Benchmark for β-Na2S2 (P63/mmc)

Highest zone-center phonon (calculated without LO-TO splitting)
- calculated, DFT-PBEsol: 442.2 cm⁻¹
- calculated, DFT-r2SCAN: 450 cm⁻¹
- calculated, DFT-PBE: 432.6 cm⁻¹
- expt.: 450 cm⁻¹ (powder, Raman)

Lattice constant c
- calculated, optB88-vdW: 10.2 Å
- calculated, DFT-r2SCAN: 10.18 Å
- calculated, PBE0: 10.27 Å
- calculated, r2SCAN+D4: 10.16 Å
- calculated, optB86b-vdW: 10.16 Å
- calculated, r2SCANh: 10.22 Å
- calculated, HSE06+D3: 9.883 Å
- calculated, RPBE: 10.59 Å
- calculated, DFT-HSE06: 10.27 Å
- calculated, DFT (LDA): 9.859 Å
- calculated, LAK: 10.19 Å
- calculated, DFT-PBE: 10.28 Å
- calculated, r2SCAN-L: 10.18 Å
- calculated, DFT-PBEsol: 10.04 Å
- expt.: 10.228 Å (X-ray rotation and powder photographs)

Lattice constant a
- calculated, PBE0: 4.477 Å
- calculated, B3LYP: 4.515 Å
- calculated, DFT-PBE: 4.512 Å
- calculated, PBE+D3: 4.421 Å
- calculated, DFT-r2SCAN: 4.443 Å
- calculated, DFT-PBEsol: 4.456 Å
- calculated, DFT (LDA): 4.367 Å
- calculated, vdW-DF3-opt2: 4.444 Å
- calculated, vdW-DF2: 4.509 Å
- calculated, DFT-HSE06: 4.481 Å
- calculated, HSE06+D3: 4.372 Å
- calculated, OFR2: 4.421 Å
- calculated, optB88-vdW: 4.456 Å
- calculated, LAK: 4.426 Å
- expt.: 4.494 Å (β, Li2O2 type, X-ray diffraction)